Compound & Symmetry & Case & Functional & Incompressibility [GPa] & measured \\
\hline
HfCr$_{3}$Al$_{2}$C$_{2}$ & P3m1 & - & r2SCAN meta-GGA & 180 & - \\
Zn$_{3}$CuO & Pm$\bar{3}$m & keeping the Ni$_{3}$CuO lattice & GGA-PBEsol & 320 & - \\
LaZnGe & P6$_{3}$/mmc & - & WC & 81 & - \\
PtCo$_{4}$ & I4/m & - & PET-OMat-S (machine-learned potential) & 148 & - \\
V$_{7}$Cu & I4/mmm & - & PET-OMAD-S (machine-learned potential) & 171 & - \\
Ni$_{4}$CuIn & F$\bar{4}$3m & - & r2SCAN meta-GGA & 176 & - \\
PtPd$_{15}$ & P$\bar{6}$m2 & - & SevenNet-l3i5 (machine-learned potential) & 169 & - \\
ZnGd$_{3}$O & R$\bar{3}$m & - & GGA-PBEsol & 81 & - \\
Ti$_{3}$Si & Pm$\bar{3}$n & keeping the V$_{3}$Si lattice & PET-OMat-S (machine-learned potential) & 256 & - \\
Li$_{2}$Ta$_{2}$Se$_{3}$S & P3m1 & - & GGA-PBEsol & 80 & - \\
Al5PtNi2 & I4/mmm & - & r2SCAN meta-GGA & 160 & - \\
BaAt$_{2}$ & P$\bar{3}$m1 & - & rev-vdW-DF2 & 10 & - \\
KRhS$_{2}$ & R3m & - & GGA-PBEsol & 72 & - \\
SnSe & R-3m & - & rVV10 & 28 & SnSe (alpha-SnSe, GeS type, orthorhombic Pnma): bulk modulus 31.1 GPa (synchrotron powder XRD in DAC) \\
Hg$_{2}$Zn$_{4}$SeTe$_{5}$ & P3m1 & - & GGA-PBEsol & 48 & - \\
Sc$_{2}$Ag$_{2}$Cu$_{2}$InSn & P$\bar{4}$m2 & - & GGA-PBEsol & 106 & - \\